First-principles data

At the PET-OMat-S (machine-learned potential) level, sodium niobium oxide (NaNbO2) in No. 194 shows a mean atomic volume of 11.5 Å³ per atom. When it is measured, the volume is 11.01 Å³/atom (diffraction).
According to PET-MAD-S 1.6 (machine-learned potential), sodium scandium iodide (Na3ScI6) in No. 225 (at 1.5 GPa) has a mean atomic volume of 38.0 Å³ per atom.